Compound  Space group  System  Functional  Remark  Result  experiment
Ba2H3Br  P-3m1  -  r2SCAN+D3(BJ)  -  static dielectric constant 10.1  -
NiRu3Mo2  P-6m2  +2.25% shear, axes [11-20] and [1-100]  SevenNet-l3i5 (machine-learned potential)  -  energy relative to the unstrained cell 0.802 meV/atom; shear stress 0.827 GPa  -
NiSi  I4_1/amd  -  DFT (PBEsol)  -  density of states within about 0.2 eV of the Fermi level 0.564 states/eV per atom; mean Fermi velocity 4.293 10⁵ m/s; Drude plasma energy (mean over directions) 5.802 eV; Drude plasma energy (in the basal plane) 6.231 eV; Drude plasma energy (along c) 4.831 eV; resistivity times mean free path, ρλ (mean over directions) 8.082 10⁻¹⁶ Ω m²  NiSi (Pnma): plasma energy 3.8 eV (Drude fit to optical constants)
LiKO  P4/nmm  -  hybrid DFT (HSE06)  doubtful: it includes the strain energy of another functional's geometry  formation energy -1.43 eV/atom  -
L10 PtV  -  -  optB86b-vdW  -  resistivity times mean free path, ρλ (in the basal plane) 7.807 10⁻¹⁶ Ω m²; resistivity times mean free path, ρλ (along c) 9.931 10⁻¹⁶ Ω m²  -
Mg2Li2Sr3P4  P-3m1  -  PET-OMAD-S (machine-learned potential)  -  formation energy -0.99 eV/atom  -
CdLiKS2  I-4m2  -  DFT-LDA  -  formation energy -1.21 eV/atom  -
NaF2H  P6_3/mmc  -  TM  -  formation energy -2.22 eV/atom  NaF2H (R-3m): formation enthalpy -920.27 kJ/mol, or -2.3845 eV/atom (298 K)